PtZn7Cd (Fmm2) by HSE06 -> volume 15 Å³/atom
InGa4PAs4 (R3m) by r²SCAN -> volume 23 Å³/atom
VNi3Se4 (P-42m), under biaxial strain of +2% in the (001) plane by PBEsol -> volume 19 Å³/atom
Cd2Hg2ZnSe3S2 (Cm), under biaxial strain of -1% in the (100) plane by PBEsol -> volume 25 Å³/atom
CuO (P42/mmc), +2.25% biaxial strain in the (110) plane by PBEsol -> volume 11 Å³/atom; vs measured: unstrained CuO (C2/c): volume = 10.13 Å³/atom (diffraction)
Hf4TiAl3 (Fmmm), +1.5% biaxial strain in the (001) plane by PBEsol -> volume 19 Å³/atom
MnCo2Ni5 (Cmmm) by SevenNet-0 (machine-learned potential) -> volume 11 Å³/atom
YSc2SiC (P4/mmm) by MACE-MPA-0 (machine-learned potential) -> volume 19 Å³/atom
Rh3Zn (Imm2) by PBEsol -> volume 13 Å³/atom
Zr2PtNiSi4 (Pm), under biaxial strain of +3% in the (100) plane by PET-OMat-S (machine-learned potential) -> volume 17 Å³/atom
Sc2BiS (R-3m) by PBEsol -> volume 21 Å³/atom
BeCaO2 (I-42d), under biaxial strain of +1% in the (001) plane by r²SCAN -> volume 10 Å³/atom
SiNiGe (Pnma) by PBEsol -> volume 14 Å³/atom
Mg4GaIn5 (P4/mmm) by PBEsol -> volume 22 Å³/atom
ZrMoSn2S8 (C2/m), -2.4% uniaxial deformation along [100] by PBEsol -> volume 22 Å³/atom
YLuN2 (P-3m1), at a pressure of 8 GPa by PBEsol -> volume 13 Å³/atom
Ta2SnO6 (C2/c) by HSE06 -> volume 13 Å³/atom; vs measured: Ta2SnO6 (Cc): volume = 12.85 Å³/atom (diffraction)
MoNi3Co2 (P-6m2) by PBEsol -> volume 11 Å³/atom
Ti2GaC MAX phase (P63/mmc), +2.4% uniaxial strain along [0001] by PET-OMAD-S (machine-learned potential) -> volume 14 Å³/atom
LaSn2BiO6 (R-3) by PBEsol -> volume 16 Å³/atom
Sr4Co5Pd3Sn2Ge6 (Fmm2) by MACE-MPA-0 (machine-learned potential) -> volume 19 Å³/atom
CdNi2Al (P4/mmm) by LDA -> volume 13 Å³/atom
Pd4Ag5 (Immm) by r²SCAN -> volume 16 Å³/atom
SnSi8C (R3m) by GFN1-xTB (tight binding) -> volume 21 Å³/atom